Ca2InZn3 (space group Cm), substitutional Ga impurity at the In site (Ga_In), 1 out of 4 | PET-MAD-S 1.6 (machine-learned potential) | substitution energy: -0.12 eV
Ru3ScSn2 (space group P-3m1), neutral Sc-on-Sn antisite (Sc_Sn) (site 1 of 3), supercell of 36 atoms | DFT-HSE06 | density of states within about 0.4 eV of the Fermi level: 0.313 states/eV per atom
Si5Sn2 (space group P1), substitutional B impurity at the Si site (B_Si) (site 10 of 10), 1 out of 20 | TM (remark: doubtful: it includes the strain energy of another functional's geometry) | substitution energy: 0.44 eV
PdSbSr, (11-20) film, slab thickness of about 9 Å, indexed in the ordered cell, Sb atoms nearest the surface replaced with As | DFT-r2SCAN | density of states within about 0.2 eV of the Fermi level: 0.759 states/eV per atom
(11-20) AcMgO6Re surface (space group P312), 5.2-Å-thick slab | DFT-HSE06 | electron affinity: 4.31 eV
CaPtSi (space group P213) | rev-vdW-DF2 | density of states within about 0.4 eV of the Fermi level: 0.290 states/eV per atom
(001) HfSbY surface (space group P4/nmm), 8.1-Å-thick slab | DFT (LDA) | surface energy: 1.13 J/m2
Ir2PdSn4 (space group R-3m), (10-11) surface, 3.6 Å film | r²SCAN+D3(BJ)-ATM | work function: 4.31 eV
Y2PtPd3In2 (space group P3m1) | DFT-r2SCAN | lattice constant a: 4.569 Å | lattice constant c: 8.960 Å
Ag6La5Sr (space group Cmmm) | WC | density of states within about 0.4 eV of the Fermi level: 1.004 states/eV per atom
(100) CoGeV surface (space group Pnma), 6.0-Å-thick slab | r²SCAN+rVV10 | density of states within about 0.2 eV of the Fermi level: 0.711 states/eV per atom
CaCo2PSi (space group I4mm) | MACE-MPA-0 (machine-learned potential) | bulk modulus: 88 GPa
(010) Ca6FO5 surface (space group C2/m), 5.1-Å-thick slab | DFT-r2SCAN | mean distance to the nearest neighbour: 2.349 Å | distance between the film's outermost nuclei: 3.494 Å | shortest distance between two atoms: 2.303 Å
(010) Cr5Fe3 surface (space group Cmmm), 5.9-Å-thick slab | SevenNet-l3i5 (machine-learned potential) | surface energy: 3.54 J/m2
reidite (O4SiZr) (space group I41/a), substitutional La impurity at the Zr site (La_Zr), 1 out of 4 | sX-LDA | calculated widest gap near the Fermi level: 4.402 eV | calculated gap between filled and empty levels: 0.672 eV | net spin moment of the cell: 1 μB | largest spin moment on one atom: 0.433 μB [experiment: undoped O4SiZr (I41/amd): band gap = 7.1 eV (estimate from synchrotron-excited luminescence spectra)]
β-MnO2 (space group P42/mnm), substitutional Cr impurity at the Mn site (Cr_Mn), 1 out of 8 | rMS-RPBEl | density of states within about 0.4 eV of the Fermi level: 0.100 states/eV per atom | spin polarisation near the Fermi level: -60.16 % | net spin moment of the cell: 1 μB | largest spin moment on one atom: 2.629 μB
NbW3 (space group Fm-3m) | MS-PBEl | density of states within about 0.2 eV of the Fermi level: 0.398 states/eV per atom | mean Fermi velocity: 8.051 10⁵ m/s
(010) La2NiSb surface (space group Pnma), 11.2-Å-thick slab | r²SCAN+rVV10 | work function: 3.19 eV
GeNiP3 (space group Cc), neutral Ni-site vacancy (V_Ni), supercell of 30 atoms | DFT-r2SCAN | density of states within about 0.4 eV of the Fermi level: 0.266 states/eV per atom
Ag2AuS2 (space group I4/mmm) | vdW-DF-C09 | density of states within about 0.2 eV of the Fermi level: 0.209 states/eV per atom
Hf3S4Se2 (space group P31m), sheet, 3 layers | rVV10 | electron affinity: 5.19 eV
MgSe2TeZn2 (space group P3m1), neutral Te-on-Se antisite (Te_Se) (site 3 of 4), supercell of 48 atoms | HISS+SOC | calculated widest gap near the Fermi level: 1.405 eV | calculated gap between filled and empty levels: 1.405 eV
Mo2S5Te3V2 (space group P3m1), neutral Mo-site vacancy (v_Mo) (next to 6 S), 36-atom cell, μ_i = μ_i(pure element) | rVV10 | formation energy: 4.79 eV
(110) AsBiGa2 surface (space group I-42d), 14.9-Å-thick slab | HSE12s+SOC | electron affinity: 3.90 eV